Simulation summary

HfMoRu in P4mm, No. 99 by r²SCAN => magnetization M 0.0 μB/atom
Al2GeMgO6 in R-3, No. 148 by r²SCAN => calculated density 4.52 g/cc, cohesive energy 5.74 eV atom⁻¹
FeIMnSe2 in R3m, No. 160 by r2SCAN+rVV10 => volume 26 Å³/atom
Fe11Si5 in Pm-3m, No. 221 by r²SCAN => computed VBM–CBM gap 0.0 eV
FeMn in Pmmn, No. 59 by r²SCAN => rigidity modulus 81 GPa, Young's modulus E 198 GPa
Ca2CoN2Ni in P42/mnm, No. 136, double counting: fixed, bands: pbesol, kelvin: 600 by PBEsol+DMFT at 600 K with a fixed double counting, paramagnetic => computed paramagnetic-phase band gap from dynamical mean-field theory 0.0 eV, largest long-lived local moment along one axis in paramagnetic DMFT 1.55 Bohr magnetons, largest unscreened (instantaneous) local moment along one axis within DMFT 1.84 Bohr magnetons
BaSb2V2 in Pmm2, No. 25 by r²SCAN => calculated density 5.89 g/cc, ΔE vs. competing phases 71 meV/atom, cohesive energy 3.89 eV atom⁻¹, D(E_F) 0.52 per eV per atom
Ni4O15Sr8 in C2/m, No. 12 by r²SCAN => volume 13 Å³/atom
As9Nb11O50 in P-4, No. 81 by r²SCAN => E_f -2.2 eV atom⁻¹
FeO10TaY4 in Pm, No. 6 by r2SCAN+U => largest local moment 3.84 Bohr magnetons, volume magnetization μ_0M 0.00 T, lowest energy among non-FM spin configurations, referenced to FM -120 meV per magnetic atom
Ca7LaNi4Co4N8 in Pmm2, double counting: fixed, bands: r2scan, kelvin: 600 by r2SCAN+DMFT at 600 K with a fixed double counting, paramagnetic => computed paramagnetic-phase band gap from dynamical mean-field theory 0.0 eV, largest long-lived local moment along one axis in paramagnetic DMFT 1.07 Bohr magnetons
Fe7Ge in Fm-3m, No. 225 by r2SCAN+rVV10 => largest local moment 2.92 Bohr magnetons, volume magnetization μ_0M 2.27 T, abs(P(E_F)) 36 %, lowest energy among non-FM spin configurations, referenced to FM 132 meV per magnetic atom
Ni2Sc2Te5 in Cm, No. 8 by r2SCAN+rVV10 => volume 25 Å³/atom
dilithium oxide in P-62m, No. 189 by r2SCAN, harmonic => min ω_opt(Γ) (r2SCAN, < 0 if imaginary) 97 cm-1, maximum Γ-point phonon frequency ω_max (r²SCAN, no non-analytic term correction) 702 cm-1, minimum r2SCAN phonon frequency at cell-doubling zone-boundary points (negative if imaginary) 112 cm-1, r2SCAN imaginary soft-mode frequency (most negative value, 0 if none) 0 cm-1, maximum phonon energy ħω_max (r²SCAN) 749 cm-1, avg. phonon freq. (DFT, r2SCAN) 413 cm-1 [expt.: Li2O (antifluorite, Fm-3m): highest zone-centre phonon 520 cm⁻¹ (powder, Raman spectroscopy)]
O4TaTi in P-1, No. 2 by r2SCAN+U => calculated density 7.09 g/cc, ΔE vs. competing phases -45 meV/atom
La3O4 in P-3m1, No. 164 by r²SCAN => E_f -3.5 eV atom⁻¹
GaN4Sr3Y in P-1, No. 2, no spin by r²SCAN => volume 18 Å³/atom
Mn7Si2O18 in P42/mnm by r2SCAN+U => magnetization M 0.0 μB/atom
Fe5La4Ru in C2/m, No. 12 by r²SCAN => volume 21 Å³/atom
Ba7Ir5Ni5O30Rb3 in R3m, No. 160 by r²SCAN => calculated density 7.29 g/cc, ΔE vs. competing phases 25 meV/atom, cohesive energy 4.90 eV atom⁻¹, D(E_F) 0.26 per eV per atom
Ti2NbAl2 in Immm by r²SCAN => volume 17 Å³/atom
Bi2SbTe5 in P-3m1, No. 164 by r2SCAN+rVV10 => magnetization M 0.0 μB/atom
CuCF6 in P21 by r2SCAN+rVV10 => largest local moment 0.74 Bohr magnetons, volume magnetization μ_0M 0.00 T, lowest energy among non-FM spin configurations, referenced to FM -28 meV per magnetic atom
AuCd(201) slab in P213, No. 198 by r²SCAN => WF 4.4 eV